First-principles data

compound; symmetry; case; functional; remark; result; experimental value
NbCrS4; Cmmm, orthorhombic; AFM, alternating (010) planes; r2SCAN meta-GGA; -; "density of electronic states g(E) within roughly 0.4 eV on either side of the Fermi level 0.337 states/eV per atom; maximum local spin moment 2.612 μ_B"; -
MnNaP; P4/nmm, tetragonal; -1.5% (100) biaxial strain; DFT (PBEsol); -; cell volume per atom 16 Å³ per atom; -
TaGaC2; P63mc, hexagonal; -; DFT (PBE); -; Debye temperature (elastic) 380.7 K; -
PdCoFe; I4mm, tetragonal; -; DFT (PBE); -; "density of electronic states g(E) within roughly 0.2 eV on either side of the Fermi level 0.821 states/eV per atom; ⟨vF⟩ 3.001 10⁵ m/s; spin polarisation in the vicinity of the Fermi level -66.81 %; maximum local spin moment 2.879 μ_B"; -
CdHgSTe; P3m1, trigonal; -; HSE03; -; computed lowest direct band-gap energy E_dir 0.203 eV; -
PtCo; P63/mmc, hexagonal; -; DFT-LDA; -; computed energy band gap 0.0 eV; PtCo (phase not stated): band gap = 0 eV (metallic, no gap)
Ti2NiS2Se2; C2/m, monoclinic; -; revPBE; doubtful: it includes the strain energy of another functional's geometry; formation energy per atom -1.0 eV per atom; -
Ga4Se3S; P3m1, trigonal; -; DFT-LDA; without LO-TO splitting; highest phonon wavenumber at q = 0 (without LO–TO splitting) 340 cm⁻¹; Ga4Se3S (alloy, P-6m2): highest zone-centre phonon = 324.9 cm⁻¹ (300 K, Raman scattering)
PtPdGeSi; P21/m; +0.5% biaxial strain in the (100) plane; optB88-vdW; -; "density of electronic states g(E) within roughly 0.2 eV on either side of the Fermi level 0.300 states/eV per atom; ΔE vs. the undeformed cell 0.516 meV atom⁻¹; average of the two in-plane principal stresses (tension taken as positive) 0.825 GPa"; -
MnNbN; I41md, tetragonal; +1% (001) biaxial strain; PET-OMat-S (machine-learned potential); -; "ΔE vs. the undeformed cell 2.836 meV atom⁻¹; average of the two in-plane principal stresses (tension taken as positive) 3.483 GPa"; -
NiCu5Ti4; P4/mmm, tetragonal; -; MACE-MPA-0 (machine-learned potential); -; formation energy per atom 0.0 eV per atom; -
beta-AlPt; -; -; DFT (PBE); without LO-TO splitting; highest phonon wavenumber at q = 0 (without LO–TO splitting) 210 cm⁻¹; -